Simulation summary

Crystal	Symmetry	System	Theory	Remark	Result	lab value
Ba3Pd2P4	C2/m	-	GGA-PBEsol	doubtful	density of electronic states g(E) within roughly 0.2 eV on either side of the Fermi level 0.267 states/eV per atom	-
trigonal Co2Fe3	P-3m1	-4.5% biaxial strain in the (0001) plane, other dimensions held	GGA-PBEsol	-	density of electronic states g(E) within roughly 0.2 eV on either side of the Fermi level 0.826 states/eV per atom; spin polarisation of the electronic states near the Fermi level -24.53 %; largest atomic spin magnetic moment 2.620 μ_B; strain energy 76.45 meV/atom; mean in-plane stress (negative in compression) -24.19 GPa	-
tetragonal W5Ta4	I4/mmm	-	rev-vdW-DF2	-	density of electronic states g(E) within roughly 0.2 eV on either side of the Fermi level 0.592 states/eV per atom	-
CrTeO6	P4/mmm	-	LAK	-	density of electronic states g(E) within roughly 0.2 eV on either side of the Fermi level 0.227 states/eV per atom	-
orthorhombic FePdCo4	Pmm2	-	HSE	-	density of electronic states g(E) within roughly 0.2 eV on either side of the Fermi level 0.358 states/eV per atom; spin polarisation of the electronic states near the Fermi level -46.10 %; largest atomic spin magnetic moment 3.321 μ_B	-
ZnCu2O3	Cmmm	-	HSE	-	density of electronic states g(E) within roughly 0.2 eV on either side of the Fermi level 0.270 states/eV per atom	-
Ce3Ni2B2N3	I4/mmm	-	r²SCAN	-	density of electronic states g(E) within roughly 0.2 eV on either side of the Fermi level 0.968 states/eV per atom	-
orthorhombic La4Ge2SSe	Cmmm	at 2 GPa	MS-B86bl	-	density of electronic states g(E) within roughly 0.2 eV on either side of the Fermi level 0.264 states/eV per atom	-
Ti5Te4	I4/m	-	r²SCAN	doubtful: it relaxed to a cell whose proportions differ from the given one's by over 8%	density of electronic states g(E) within roughly 0.2 eV on either side of the Fermi level 1.215 states/eV per atom	-
L12-ordered PtFe3	-	-0.5% biaxial strain in the (111) plane	OFR2	-	density of electronic states g(E) within roughly 0.2 eV on either side of the Fermi level 1.028 states/eV per atom; mean Fermi velocity ⟨v_F⟩ 3.120 10⁵ m/s; spin polarisation of the electronic states near the Fermi level -64.18 %; largest atomic spin magnetic moment 2.774 μ_B; strain energy -0.401 meV/atom; mean in-plane stress (negative in compression) -0.021 GPa	unstrained PtFe3 (Pm-3m): ordered moment = 2.7 μB (for Fe)
VWAl	P3m1	-	GGA-PBEsol	-	density of electronic states g(E) within roughly 0.2 eV on either side of the Fermi level 0.474 states/eV per atom; mean Fermi velocity ⟨v_F⟩ 3.847 10⁵ m/s	-
tetragonal MoHf3C4	I4/mmm	-	TASK	-	density of electronic states g(E) within roughly 0.2 eV on either side of the Fermi level 0.312 states/eV per atom	-
tetragonal In4AgHf5	P4/mmm	-	WC	-	density of electronic states g(E) within roughly 0.2 eV on either side of the Fermi level 0.628 states/eV per atom	-
Mg4IrPtAl2	P-6m2	+1% biaxial strain in the (0001) plane	r2SCAN+rVV10	-	density of electronic states g(E) within roughly 0.2 eV on either side of the Fermi level 0.458 states/eV per atom	-
beta-dimolybdenum nitride	-	+2.4% uniaxial strain along [110]	r²SCAN	-	density of electronic states g(E) within roughly 0.2 eV on either side of the Fermi level 0.661 states/eV per atom; strain energy 8.228 meV/atom; uniaxial normal stress (compression negative) 9.174 GPa	-
tetragonal MnNiSrGe2	I-4m2	-	GAM	-	density of electronic states g(E) within roughly 0.2 eV on either side of the Fermi level 0.519 states/eV per atom; spin polarisation of the electronic states near the Fermi level 17.78 %; largest atomic spin magnetic moment 3.689 μ_B	-
rock-salt mercury(II) telluride	-	-	GGA-PBEsol	-	density of electronic states g(E) within roughly 0.2 eV on either side of the Fermi level 0.563 states/eV per atom; mean Fermi velocity ⟨v_F⟩ 8.803 10⁵ m/s	-
hexagonal Co6BPb2	P-62m	-	BLYP	-	density of electronic states g(E) within roughly 0.2 eV on either side of the Fermi level 1.483 states/eV per atom; spin polarisation of the electronic states near the Fermi level -74.29 %; largest atomic spin magnetic moment 1.175 μ_B	-
cubic ZnNi4U	F-43m	+2.4% biaxial strain in the (001) plane, other dimensions held	r²SCAN	-	density of electronic states g(E) within roughly 0.2 eV on either side of the Fermi level 1.012 states/eV per atom; strain energy 17.59 meV/atom; mean in-plane stress (negative in compression) 8.731 GPa	-
orthorhombic VZrHf2N4	Pmmm	at 9 GPa	HISS	-	density of electronic states g(E) within roughly 0.2 eV on either side of the Fermi level 0.190 states/eV per atom; spin polarisation of the electronic states near the Fermi level -2.28 %; largest atomic spin magnetic moment 2.186 μ_B	-
monoclinic NiCoZr2Si2	C2/m	+0.75% uniaxial strain along [100]	HSE12s	-	density of electronic states g(E) within roughly 0.2 eV on either side of the Fermi level 0.368 states/eV per atom; strain energy 0.735 meV/atom; uniaxial normal stress (compression negative) 2.184 GPa	-
monoclinic SnCu4Pt3	C2/m	-	LDA	-	density of electronic states g(E) within roughly 0.2 eV on either side of the Fermi level 0.333 states/eV per atom	-
hexagonal AuMgP	P6_3/mmc	at 4 GPa	GGA-PBEsol	-	density of electronic states g(E) within roughly 0.2 eV on either side of the Fermi level 0.218 states/eV per atom	-
BaAs3	C2/m	+2% uniaxial strain along [001]	GGA-PBEsol	-	density of electronic states g(E) within roughly 0.2 eV on either side of the Fermi level 0.131 states/eV per atom; strain energy 1.672 meV/atom; uniaxial normal stress (compression negative) 0.992 GPa	-
trigonal IrSr6O	P-31m	-0.8% uniaxial strain along [0001]	HISS	-	density of electronic states g(E) within roughly 0.2 eV on either side of the Fermi level 0.556 states/eV per atom; strain energy 0.505 meV/atom; uniaxial normal stress (compression negative) -0.517 GPa	-
LiMnAs	P4/nmm	on the lattice of CrMnAs	LDA	-	density of electronic states g(E) within roughly 0.2 eV on either side of the Fermi level 0.625 states/eV per atom; spin polarisation of the electronic states near the Fermi level -40.36 %; largest atomic spin magnetic moment 2.487 μ_B; E_MAE (easy axis > 0) -0.203 meV/atom; magnetocrystalline anisotropy constant K (K > 0 for an easy axis) -2.496 MJ/m³; orbital moment m_orb of the most strongly magnetic element 0.037 μ_B	unstrained LiMnAs (tetragonal, antiferromagnetic, P4/nmm): ordered moment = 3.72 μB (for Mn, 1.6 K, neutron powder diffraction)
orthorhombic PtNb2W	Amm2	-	HSE	-	density of electronic states g(E) within roughly 0.2 eV on either side of the Fermi level 0.694 states/eV per atom	-
LiZrPdIn	P4/nmm	-	r²SCAN	-	density of electronic states g(E) within roughly 0.2 eV on either side of the Fermi level 0.309 states/eV per atom	-
Rh4AuPb3	P4/mmm	-	GGA-PBEsol	-	density of electronic states g(E) within roughly 0.2 eV on either side of the Fermi level 0.414 states/eV per atom	-
trigonal SnHfS2Te2	P-3m1	-2% biaxial strain in the (0001) plane	LDA	-	density of electronic states g(E) within roughly 0.2 eV on either side of the Fermi level 0.221 states/eV per atom	-
tetragonal Sn2FeSrGe	I4mm	-	GGA-PBEsol	-	density of electronic states g(E) within roughly 0.2 eV on either side of the Fermi level 0.808 states/eV per atom; spin polarisation of the electronic states near the Fermi level -29.01 %; G_H 25.74 GPa; E_VRH 68.15 GPa; elastic modulus C11 89.68 GPa; elastic modulus C12 49.12 GPa	-
rhombohedral AgMo	R-3m	-	r2SCAN+SOC	-	density of electronic states g(E) within roughly 0.2 eV on either side of the Fermi level 0.744 states/eV per atom	-